With HSE, we obtain for Pd<sub>4</sub>Co<sub>3</sub>Fe<sub>3</sub> (P3m1) a magnetic moment per atom of 1.72 μ_B/atom. Calculations on Ru<sub>6</sub>FeW (P4/mmm) (applied [001]–[110] shear of +1.12%) with GGA-PBEsol (remark: not the ground state) yield a magnetic moment per atom of 0.00 μ_B/atom. With HSE12, we obtain for AlCu<sub>5</sub>Mn (P4/mmm) (remark: not the ground state) a magnetic moment per atom of 0.00 μ_B/atom. Calculations on sigma-nickel pyrophosphate (P2<sub>1</sub>/c) with HSE (remark: not the ground state) yield a magnetic moment per atom of 0.36 μ_B/atom. Calculations on V4ZrS10 (P-3m1) (-3% biaxial strain in the (0001) plane, other dimensions held) with r2SCAN+rVV10 yield a magnetic moment per atom of 0.26 μ_B/atom. Calculations on orthorhombic CuSrO<sub>2</sub> (+1% [010] uniaxial strain) with GGA-PBEsol yield a magnetic moment per atom of 0.04 μ_B/atom. Calculations on TiCu7 (Fm-3m) with optB86b-vdW yield a magnetic moment per atom of 0.08 μ_B/atom. Calculations on FeCu<sub>3</sub>S<sub>4</sub> (I-42m) with BLYP yield a magnetic moment per atom of 0.32 μ_B/atom. Calculations on CrZr<sub>4</sub>CN<sub>4</sub> (Imm2) with r²SCAN yield a magnetic moment per atom of 0.25 μ_B/atom. With HSE, we obtain for FeLa<sub>2</sub>LiO<sub>6</sub> (R-3) (+1.5% [0001] uniaxial strain) (remark: not the ground state) a magnetic moment per atom of 0.30 μ_B/atom. Calculations on C<sub>16</sub>H<sub>28</sub>CuN<sub>2</sub>O<sub>2</sub> (C2/c) (biaxially strained by -0.75% in the (100) plane) with r2SCAN+D3(BJ) yield a magnetic moment per atom of 0.02 μ_B/atom. Calculations on Ni<sub>7</sub>Ta (Fm-3m) (+1.5% [110] uniaxial strain) with r²SCAN (remark: doubtful) yield a magnetic moment per atom of 0.29 μ_B/atom. With SOGGA, we obtain for MnLa<sub>2</sub>O<sub>4</sub> (Fmmm) a magnetic moment per atom of 0.59 μ_B/atom. Calculations on L10 PtCo (P4/mmm) (120° spiral magnetic order) with SOGGA yield a magnetic moment per atom of 0.00 μ_B/atom. In the lab, PtCo (P4/mmm) shows a net moment of 1.2 μB/atom. With HSE, we obtain for FeIr6Cu (P4/mmm) a magnetic moment per atom of 0.74 μ_B/atom. With PBEsol+SOC, we obtain for Cu<sub>8</sub>V (I4/mmm) a magnetic moment per atom of 0.28 μ_B/atom. Calculations on IrAgCuBr<sub>6</sub> (R3) (biaxially strained by -2.4% in the (0001) plane) with r2SCAN+D3(BJ) yield a magnetic moment per atom of 0.11 μ_B/atom. Calculations on WCrN<sub>2</sub> (Cm) with DFT-LDA yield a magnetic moment per atom of 0.00 μ_B/atom. Calculations on Ni<sub>2</sub>Fe<sub>7</sub> (P-3m1) (biaxially strained by +2.4% in the (0001) plane) with HISS (remark: doubtful: the cells may be in different spin or electronic states, so their differences needn't come from the stated change) yield a magnetic moment per atom of 2.46 μ_B/atom. Calculations on MnTe (P63/mmc) (-1% biaxial strain in the (0001) plane) with HSE yield a magnetic moment per atom of 0.00 μ_B/atom. Calculations on C<sub>4</sub>H<sub>10</sub>Br<sub>2</sub>CuN<sub>10</sub> (P-1) (under an applied pressure of 2 GPa) with HSE06+D3(BJ) yield a magnetic moment per atom of 0.04 μ_B/atom. Calculations on Co<sub>7</sub>Pd<sub>3</sub> (C2/m) with HSE03 yield a magnetic moment per atom of 1.48 μ_B/atom. With r²SCAN, we obtain for ZnCo (Pmmn) (in the PdZn lattice) a magnetic moment per atom of 0.80 μ_B/atom. Calculations on WMnN<sub>2</sub> (P6<sub>3</sub>/mmc) with MGGAC yield a magnetic moment per atom of 0.88 μ_B/atom. Calculations on Y2FeC2 (C2/m) (+3% biaxial strain in the (001) plane) with r²SCAN yield a magnetic moment per atom of 0.18 μ_B/atom. With HSE, we obtain for FeCrSr<sub>4</sub>O<sub>6</sub> (C2/m) (+1.6% uniaxial deformation along [001], cell otherwise fixed) a magnetic moment per atom of 0.00 μ_B/atom. Calculations on AlIn<sub>2</sub>TiO<sub>6</sub> (R3) with DFT-LDA yield a magnetic moment per atom of 0.08 μ_B/atom. With r²SCAN, we obtain for Al<sub>2</sub>Co<sub>5</sub>Ti<sub>3</sub> (P4/mmm) (biaxially strained by +1.2% in the (001) plane) (remark: doubtful) a magnetic moment per atom of 0.32 μ_B/atom. With r2SCAN+rVV10, we obtain for CoNiCl6 (P-31m) (+2% uniaxial strain along [0001]) a magnetic moment per atom of 0.12 μ_B/atom. With r²SCAN, we obtain for Ba2CoAu (R3m) (on the lattice of Ba2IrAu) a magnetic moment per atom of 0.37 μ_B/atom. With WC, we obtain for WMnP<sub>2</sub> (P6<sub>3</sub>/mmc) a magnetic moment per atom of 0.38 μ_B/atom. Calculations on NbMnSe<sub>3</sub> (P2<sub>1</sub>/m) with HISS yield a magnetic moment per atom of 0.04 μ_B/atom.